## V4C3Si in P63/mmc
HSE06 results
single-crystal elastic constant C33: 433.7 GPa
single-crystal elastic constant C44: 205.9 GPa
Poisson's ratio (Voigt–Reuss–Hill average): 0.254

## ScTi4In5 (110) surface in P4/mmm, film 8.5 angstroms in thickness
HSE06 results
remark: doubtful
magnetization M: 0.5 Bohr magnetons per atom

## BaAu8Cu4 in C2/m, In atom occupying an Au lattice site (14-fold site), 1 in every 16 substituted
r2SCAN results
ΔE_sub: -0.1 eV

## LiTl2TiCl6 in R-3, (10-10) surface, 6.0 Å film
r2SCAN results
CBM depth below vacuum: 4.1 eV

## wolframite-type GaTaO4, Re atom occupying a Ta lattice site, 1 in every 4 substituted
r²SCAN+rVV10 results
net spin magnetization integrated over the cell: 2 μB
max. atomic spin moment ms: 1.026 μB

## Zr2Nb2Pd in I4/mmm, neutral vacant Zr site, supercell size: 25 atoms
PBEsol results
DOS near EF (about ±0.4 eV): 0.937 states/eV per atom

## Nb2V2N5 in Cm
r2SCAN results
ΔHf: -1.2 eV/atom

## NaCu4Se4 in P-3m1
PBEsol results
DOS near EF (about ±0.4 eV): 0.295 states/eV per atom

## Ni4AuGa3 in P4/mmm, neutral Ni antisite on the Ga site (site 2 of 3), supercell size: 32 atoms
HSE06 results
DOS near EF (about ±0.4 eV): 0.375 states/eV per atom

## Sr3Ni3Ga4 (11-20) surface in R3m, film 15.4 angstroms in thickness
HSE06 results
electron work function: 2.9 eV

## HfNbSeSTe2 in P1
rVV10 results
volume: 26 Å3/atom

## Ni2CuBi4 in P21/m, Au atom occupying a Cu lattice site, 1 in every 4 substituted
HSE06 results
DOS near EF (about ±0.4 eV): 0.282 states/eV per atom

## Y2IrRh in Fm-3m, Au atom occupying an Ir lattice site, 1 in every 8 substituted
HSE06 results
ΔE_sub: 0.3 eV

## VOF (001) surface in P41212, film 4.6 angstroms in thickness
PBEsol results
DOS near EF (about ±0.2 eV): 0.553 states/eV per atom
near-EF spin polarization: 100 %
max. atomic spin moment ms: 1.554 μB

## AgIn3Sn2S8 in R3m, Br atom occupying a S lattice site (next to 1 Ag, 2 In and 1 Sn), 1 in every 16 substituted
r2SCAN results
unit-cell parameter a: 7.773 Å
unit-cell parameter c: 19.84 Å
average distance from the dopant site to its 4 nearest neighbors: 3.007 Å
relative change in volume per atom: 3.060 %

## Ba4PdZn3 in Pmm2, neutral vacant Pd site, 32-atom supercell, referenced to the pure elements
PET-OMat-S (machine-learned potential) results
energy of formation: 1.4 eV

## CrTiSiN (11-20) surface in R3m, film 5.8 angstroms in thickness
HISS results
DOS near EF (about ±0.2 eV): 0.234 states/eV per atom
near-EF spin polarization: 2.46 %
max. atomic spin moment ms: 3.038 μB

## ordered Hf0.5Zr0.5Cr2 in F-43m, Sc atom occupying a Hf lattice site, 1 in every 4 substituted
rMS-RPBEl results
ΔE_sub: 0.8 eV

## Cs2MgBr2Cl2 in I4/mmm
MACE-MPA-0+D3(BJ) (machine-learned potential) results
bulk modulus B0: 20 GPa

## Sr2Ir4SnSb3 in P-4m2
r2SCAN results
unit-cell parameter a: 4.487 Å
unit-cell parameter c: 10.90 Å

## Bi4Ta2O11 in P-1
HSE06 results
computed widest band gap in the vicinity of the Fermi level: 4.114 eV
computed ε(lowest unoccupied) − ε(highest occupied): 4.114 eV

## CaCu2AlS4 in I-42m, neutral S antisite on the Al site, supercell size: 32 atoms
r2SCAN results
DOS near EF (about ±0.4 eV): 0.291 states/eV per atom

## orthorhombic AgGaS2
HSE06 results
volume: 22 Å3/atom
expt.: AgGaS2 (I-42d): volume = 21.15 Å³/atom (diffraction)

## Ca2Pt2In in C2/c
MACE-MPA-0 (machine-learned potential) results
volume: 23 Å3/atom